Simulation summary

Calculations on tetragonal CaTiO3 (I4/mcm) (-0.75% uniaxial strain along [001]) with PET-OMat-S (machine-learned potential) yield a volume of 11 Å³/atom. Measurements on unstrained CaTiO3 (I4/mcm) find a volume of 11.76 Å³/atom (298 K, diffraction).
Calculations on C₇H₈S (P2₁, No. 4) with r²SCAN+D3(BJ) yield a calculated direct band gap of 3.764 eV.
With rev-vdW-DF2, we obtain for WS₃ (Pbcn, No. 60) a calculated direct band gap of 0.822 eV.
Calculations on CuCrTe₂ (R3̄m, No. 166) (2 GPa) with HSE06 yield a volume of 27 Å³/atom.
Calculations on Xe (P6₃/mmc, No. 194) (3 GPa) with PET-OMat-S+D3(BJ) (machine-learned potential) yield a minimum optical phonon frequency ω_min at the Γ point (imaginary modes negative) of 33.89 cm^-1.
With vdW-DF-C09, we obtain for AgIn₃Sb₂Te₂ (P4̄m2, No. 115) a bulk modulus of 44 GPa.
Calculations on MgPb₄S₂Se₃ (R3m, No. 160) with PBEsol yield a hole effective mass m_h* harmonically averaged over directions of 0.702 m_0.
With MACE-MPA-0 (machine-learned potential), we obtain for Nb₂O₅ (Pmma, No. 51) a volume of 13 Å³/atom. Experimentally, Nb2O5 (C2/c) has a volume of 11.91 Å³/atom (diffraction).
With PBEsol, we obtain for KHgS (C2/m, No. 12) a lattice parameter a of 10.94 Å, a lattice parameter b of 4.251 Å, a c-axis length of 7.222 Å, a ρ_calc of 5.471 g/cm^3, a mean nearest-neighbour distance of 2.824 Å and an interaxial angle β in the conventional cell of 100.7 degrees.
Calculations on KRuF6 (R-3) with r²SCAN+SOC yield a magnetization M of 0.4 μB per atom.
With r²SCAN+D3(BJ), we obtain for In₂O (R3̄m, No. 166) a density of states within about 0.2 eV of the Fermi energy of 0.187 states/eV per atom.
With r2SCAN, we obtain for Mg2YAsO6 (R3) (remark: doubtful: two programs disagree under PBEsol) a hole effective mass m_h* harmonically averaged over directions of 4.214 m_0.
With MACE-MPA-0 (machine-learned potential), we obtain for Sc₂GeSe₄ (C2/m, No. 12) a minimum optical phonon frequency ω_min at the Γ point (imaginary modes negative) of 53.82 cm^-1.
With PET-OMat-S (machine-learned potential), we obtain for ordered Hf₂.₅Ti₁.₅W₃ (Pm, No. 6) (remark: without LO-TO splitting) a highest Γ-point phonon frequency of 214 cm^-1.
With PBEsol, we obtain for Sc₃Ag₂In (P4/mmm, No. 123) (same cell size and shape as Sc₃Zn₂In) a mean nearest-neighbour distance of 2.899 Å and an average distance from the Ag site to its 14 nearest neighbors of 3.090 Å.
Calculations on Bi₂Sb₄SeTe₈ (P3m1, No. 156) with r²SCAN+D3(BJ) yield a m_e* of 0.29 m_0.
Calculations on TiBi (P213) with r2SCAN yield a volume of 22 Å³/atom.
Calculations on chalcopyrite CuBS₂ (biaxially strained by +1.6% in the (100) plane) with PET-OMAD-S (machine-learned potential) yield a volume of 14 Å³/atom.
Calculations on In₆N₅As (P31m, No. 157) (uniaxial [112̄0] strain of -1.6%) with r2SCAN yield an elastic strain energy of 1.890 meV per atom and a stress along the uniaxial loading direction (positive for tension) of -2.098 GPa.
With r2SCAN, we obtain for Mn₂Ag₅Ga (P2/m, No. 10) a magnetization M of 0.0 μB per atom.
Calculations on Na₃NiO₂ (P4₂/mnm, No. 136) with r2SCAN yield a ΔE_f of -1.2 eV per atom.
Calculations on Sr₃BiO₆ (R3̄, No. 148) (uniaxial [0001] strain of -0.5%) with r2SCAN (remark: doubtful: the average over energy may be far from the value at the Fermi level itself, and can even change the other way) yield a density of states within about 0.2 eV of the Fermi energy of 1.212 states/eV per atom.
With SevenNet-0 (machine-learned potential), we obtain for Mo3Co3Cu (R3m) (at 8 GPa) a volume of 13 Å³/atom.
With HSE06, we obtain for Pb₂SnSiP₄ (I4̄, No. 82) a calculated band gap of 0.4 eV.
With LDA (VWN), we obtain for Fe₅Sn (P4/mmm, No. 123) a magnetization M of 1.9 μB per atom.
With r2SCAN, we obtain for Li₅CuO₂Te (P4/mmm, No. 123) a volume of 14 Å³/atom.
With optB88-vdW, we obtain for IrBiO₄ (C2/c, No. 15) a density of states within about 0.4 eV of the Fermi energy of 0.569 states/eV per atom.
With RPA@r²SCAN, we obtain for InB5P3Sb3 (P3m1) a ΔE_f of 0.0 eV per atom.
Calculations on Ba₆Ni₅O₁₅ (R32, No. 155) (biaxially strained by -1% in the (101̄0) plane) with PBEsol yield a volume of 13 Å³/atom.
Calculations on Ti3Ru4Ir2Al3 (P-3m1) with PBEsol yield a ρ_calc of 10.22 g/cm^3, a mean nearest-neighbour distance of 2.579 Å, a lattice parameter a of 4.269 Å, a c-axis length of 10.43 Å and an average distance from the Ir site to its 8 nearest neighbors of 2.631 Å.
With PET-MAD-S 1.6 (machine-learned potential), we obtain for LaLu₅IrTe₂ (Amm2, No. 38) a ΔE_f of -0.9 eV per atom.
Calculations on Hf4InC3 (P63/mmc) with HSE06 (remark: doubtful: it includes the strain energy of another functional's geometry) yield a ΔE_f of -1.0 eV per atom.